As measured, Sr3MgPtO6 (R-3c) has a volume of 13.56 Å³/atom (293 K, diffraction). Within r2SCAN, Sr3MgPtO6 (R-3c) is found to have a mean atomic volume of 13.5 Å^3/atom.
KCaPmBr6 (P-31c) was studied in r2SCAN+rVV10, where its mean atomic volume equals 36.2 Å^3/atom.
Within r2SCAN+U+rVV10, Al2CrCl8 (Pca21) is found to have a mean atomic volume of 25.5 Å^3/atom.
Ta3Mo2Fe (P4/mmm) was studied in r2SCAN, where its mean atomic volume equals 16.0 Å^3/atom.
Within r2SCAN+rVV10, Na3GeTe3 (P21/c) is found to have a mean atomic volume of 31.1 Å^3/atom.
Within r2SCAN, PdGe2 (Cmce) is found to have a mean atomic volume of 17.4 Å^3/atom.
Within r2SCAN, SrScPt2Ga2 (P-3m1) is found to have a mean atomic volume of 20.6 Å^3/atom.
Within r2SCAN, AgSn2 (I4/mmm) is found to have a mean atomic volume of 23.7 Å^3/atom.
Within r2SCAN, LaCo4Ge6 (I-42m) is found to have a mean atomic volume of 15.6 Å^3/atom.
Within r2SCAN, Hf6PtAl2 (P-62m) is found to have a mean atomic volume of 20.1 Å^3/atom.
Y4PtGe8 (Pmm2) was studied in r2SCAN, where its mean atomic volume equals 20.9 Å^3/atom.
Within r2SCAN, AgGa2VO6 (C2/c) is found to have a mean atomic volume of 13.6 Å^3/atom.
La3Pd2PtSn3 (P-62m) was studied in r2SCAN, where its mean atomic volume equals 24.0 Å^3/atom.
Mn4Ni15Sb (P4/mmm) was studied in r2SCAN, where its mean atomic volume equals 11.5 Å^3/atom.
TlBiCdCl6 (P-31c) was studied in r2SCAN+rVV10, where its mean atomic volume equals 31.0 Å^3/atom.
Y3CSe2 (Fddd) was studied in r2SCAN, where its mean atomic volume equals 21.4 Å^3/atom.
Within r2SCAN+U+rVV10, WSe6ICl6 (P-1) is found to have a mean atomic volume of 27.8 Å^3/atom.
Ti6GaSb2 (P-62m) was studied in r2SCAN, where its mean atomic volume equals 18.1 Å^3/atom.
Experimentally, RuSiON5H12F7 (Pc) has a volume of 8.91 Å³/atom (100 K, diffraction). Within r2SCAN+rVV10, RuSiON5H12F7 (Pc) is found to have a mean atomic volume of 8.7 Å^3/atom.
Cs6NbF12 (R-3) was studied in r2SCAN, where its mean atomic volume equals 28.7 Å^3/atom.
Within r2SCAN, Ni2Pd4Cu3 (C2/m) is found to have a mean atomic volume of 13.0 Å^3/atom.
Within r2SCAN, Ba2Pt3CuZn4 (P-4m2) is found to have a mean atomic volume of 20.6 Å^3/atom.
Within r2SCAN+U, Ra2CeTaO6 (C2/m) is found to have a mean atomic volume of 16.5 Å^3/atom.
ordered LiTa0.5Nb0.5S2 (P-6m2) was studied in r2SCAN, where its mean atomic volume equals 15.8 Å^3/atom.
Within r2SCAN+U, Sr3LuCrO6 (R-3c) is found to have a mean atomic volume of 13.9 Å^3/atom.
Sr2CdO2Cl2 (C2/m) was studied in r2SCAN, where its mean atomic volume equals 21.7 Å^3/atom.
Sc2NiAu3 (P4mm) was studied in r2SCAN, where its mean atomic volume equals 17.3 Å^3/atom.
Measurements on PrCoGe (P4/nmm) find a volume of 19.67 Å³/atom (diffraction). PrCoGe (P4/nmm) was studied in r2SCAN, where its mean atomic volume equals 20.5 Å^3/atom.
Within r2SCAN+rVV10, Rb2Pu2HfS6 (C2/m) is found to have a mean atomic volume of 28.8 Å^3/atom.
Within r2SCAN+rVV10, Fr3Ca2I2Br5 (I4/mmm) is found to have a mean atomic volume of 41.0 Å^3/atom.
ZrPd9In2 (P4/mmm) was studied in r2SCAN, where its mean atomic volume equals 16.0 Å^3/atom.
Within r2SCAN+rVV10, C14H9ClF2O2S (P-1) is found to have a mean atomic volume of 11.0 Å^3/atom.